| Formula | Space group | System | Method | Result | measured |
|---|---|---|---|---|---|
| Pb3S2Se | P-3m1 | - | optB88-vdW | Hill shear modulus 30.59 GPa; E_Hill 77.52 GPa; single-crystal elastic constant C11 94.31 GPa; single-crystal elastic constant C12 29.17 GPa; single-crystal elastic constant C13 43.04 GPa | - |
| Cr3GeC | Cmcm | - | GGA-PBE | lattice parameter a 2.860 angstrom; cell parameter along the b axis 10.37 angstrom; lattice constant c 7.700 angstrom | - |
| CrMoCN | P-6m2 | at a pressure of 2 GPa | GGA-PBEsol | near-Fermi-level density of states (DOS, window half-width ≈ 0.2 eV) 0.369 states/eV per atom | - |
| TaNb2Fe9 | P6_3mc | - | GGA-PBE | lattice parameter a 4.773 angstrom; lattice constant c 15.58 angstrom | - |
| BaSnS2 | P21/c | - | GGA-PBE | harmonic mean of the directional hole effective masses 0.415 m₀ | - |
| Co3Al4 | Cm | - | MACE-MPA-0 (machine-learned potential) | average volume per atom 12.9 Å3/atom | - |
| tritungsten carbide | Pnma | - | LAK | near-Fermi-level density of states (DOS, window half-width ≈ 0.4 eV) 0.371 states/eV per atom | - |
| calcium selenate | Cmcm | - | GGA-PBEsol | average volume per atom 13.9 Å3/atom | - |
| Cs2LiLuCl6 | R-3m | - | HSE06@PBE | theoretical bandgap energy 6.81 eV | - |
| paraelectric LiNbO3 | R-3c | at 6 GPa | PET-OMAD-S (machine-learned potential) | average volume per atom 10.2 Å3/atom | LiNbO3 (R-3c) at ambient pressure: volume = 10.29 Å³/atom (diffraction) |
| InScO3 | R32 | [1-100], [0001] shear strain component = +2.25% | GGA-PBEsol | average nearest-neighbour interatomic distance 2.092 angstrom; shortest In nearest-neighbour distance 2.114 angstrom; distance from indium to the furthest atom in its first coordination sphere 2.296 angstrom | - |
| Fe2TaNbO8 | Imm2 | - | PBE+U | largest on-site spin moment 4.300 Bohr magnetons | - |